DFT results

BaCu2Sn2 in C2/m by DFT-r2SCAN => computed electronic band gap 0.00 eV
Eu3Ga8 in Immm by DFT-r2SCAN => V/N 21.9 Å^3/atom [experiment: volume 22.65 Å³/atom (diffraction)]
LiTl2FeCl6 in R-3m by r²SCAN+U+rVV10 => E_f -1.33 eV atom⁻¹
Ba2PdWO6 in Fm-3m by DFT-r2SCAN => volumetric mass density 7.78 g cm⁻³, E_hull (compound itself excluded from the hull) 64 meV per atom, atomization energy per atom 5.73 eV atom⁻¹
In2S3 in Pmmn by DFT-PBE => computed electronic band gap 1.25 eV [experiment: In2S3 (β, I41/amd): band gap 2.1 eV (indirect)]
Rb2CuP in Cmcm by r²SCAN+rVV10 => volumetric mass density 3.88 g cm⁻³, E_hull (compound itself excluded from the hull) -29 meV per atom, atomization energy per atom 2.73 eV atom⁻¹
LiCaN in P63/mmc by DFT-r2SCAN => V/N 12.2 Å^3/atom
VWPt2 in P4/mmm by DFT-r2SCAN => volumetric mass density 17.65 g cm⁻³, atomization energy per atom 6.39 eV atom⁻¹, DOS at EF 0.488 per eV per atom
MnTi2O4 in Fd-3m by DFT-r2SCAN => E_f -2.82 eV atom⁻¹
K2TiWO6 in P4mm by DFT-HSE06 => V/N 14.6 Å^3/atom
Ti6PdAg2 in I4/mmm by DFT-r2SCAN => E_f -0.18 eV atom⁻¹
KCrSn2O6 in P2/m by r²SCAN+U => volumetric mass density 4.67 g cm⁻³, E_hull (compound itself excluded from the hull) 39 meV per atom
Lu3ScO6 in R-3 by DFT-r2SCAN => volumetric mass density 8.27 g cm⁻³, E_hull (compound itself excluded from the hull) -1 meV per atom, atomization energy per atom 7.27 eV atom⁻¹
Fe(SeO4)F in C2/c by r²SCAN+U => total magnetic moment per atom 0.00 Bohr magnetons per atom
Sr4CrSe5 in P21/m by r²SCAN+rVV10 => total magnetic moment per atom 0.00 Bohr magnetons per atom
CsLuS2 in R-3m by r²SCAN+rVV10 => total magnetic moment per atom 0.00 Bohr magnetons per atom
CsCuC2 in P42/mmc by DFT-r2SCAN => E_f 0.22 eV atom⁻¹
TlAgHgO2 in C2/c by r²SCAN+rVV10 => V/N 18.7 Å^3/atom
LuPt2Al in Fm-3m by DFT-PBE => total magnetic moment per atom 0.00 Bohr magnetons per atom
LiFe4VO8 in C2/m by r²SCAN+U => highest magnetic moment on any atom 3.95 μB, magnetization 0.16 T
La2InGe2 in P4/mbm by DFT-r2SCAN => V/N 26.6 Å^3/atom
L12 HfAl3 by DFT-r2SCAN => total magnetic moment per atom 0.00 Bohr magnetons per atom
Lu3ZnN in Pm-3m by DFT-r2SCAN => volumetric mass density 10.24 g cm⁻³, atomization energy per atom 4.80 eV atom⁻¹, DOS at EF 0.286 per eV per atom
WMoCl6 in P312 by r²SCAN linear response, Monte Carlo => Néel temperature from linear-response theory 222 K